{"formula": "MnPt7", "sg": "Cmmm, no. 65", "case": "biaxially strained by -1.5% in the (001) plane", "xc": "SevenNet-l3i5 (machine-learned potential)", "strain energy [meV atom⁻¹]": 5.276, "average in-plane stress (tensile positive) [GPa]": -3.831}
{"formula": "YNi4B", "sg": "P6/mmm", "case": "+0.5% biaxial strain in the (0001) plane", "xc": "DFT (LDA)", "electronic density of states near the Fermi level (within about 0.4 eV) [states/eV per atom]": 0.597}
{"formula": "Ge6Si3C", "sg": "I-4m2, no. 119", "xc": "BLYP", "calculated E_gap [eV]": 0.00}
{"formula": "Sb2STe2", "sg": "P2/m, no. 10", "xc": "rev-vdW-DF2", "V/N [Å3/atom]": 30.0}
{"formula": "ordered BeGeP0.5Sb0.5As", "sg": "P1, no. 1", "case": "ordered, space group P1, 67% unlike pairs", "xc": "N12-SX", "remark": "doubtful: a label or description may not fit the structure that was computed", "calculated E_gap [eV]": 1.03}
{"formula": "Rh6CoNiAl8", "sg": "I4/mmm, no. 139", "case": "biaxially strained by +1.5% in the (001) plane", "xc": "DFT-PBEsol", "V/N [Å3/atom]": 13.0}
{"formula": "D03 Fe3Ge", "xc": "WC", "magnetization M [Bohr magnetons per atom]": 1.28, "observed": "saturation moment per atom 1.323 μB (saturation magnetisation)"}
{"formula": "LaPdAl5", "sg": "P4/mmm", "xc": "PET-OMat-S (machine-learned potential)", "lowest zone-center optical phonon frequency (negative if imaginary) [cm-1]": 109.9}
{"formula": "Hf5Os4Co", "sg": "P4/mmm, no. 123", "case": "+3% biaxial (001) strain at constant perpendicular cell length", "xc": "DFT-PBEsol", "remark": "doubtful", "electronic density of states near the Fermi level (within about 0.2 eV) [states/eV per atom]": 0.354}
{"formula": "Hf2NbGa2", "sg": "P4/mbm, no. 127", "xc": "DFT-HSE06", "electronic density of states near the Fermi level (within about 0.2 eV) [states/eV per atom]": 0.646, "arithmetic mean of the Voigt and Reuss shear moduli [GPa]": 93.16, "E_VRH [GPa]": 229.6, "elastic stiffness constant C11 [GPa]": 267.9, "elastic stiffness constant C12 [GPa]": 83.23, "elastic stiffness constant C13 [GPa]": 97.35}
{"formula": "ScF3", "sg": "Pm-3m, no. 221", "case": "uniaxial strain ε = -3% along [110]", "xc": "DFT (LDA)", "V/N [Å3/atom]": 15.5, "observed": "unstrained ScF3 (Pm-3m): volume 16.15 Å³/atom (300 K, diffraction)"}
{"formula": "AgCu3Au3", "sg": "I4mm", "xc": "r2SCAN+SOC", "V/N [Å3/atom]": 14.8}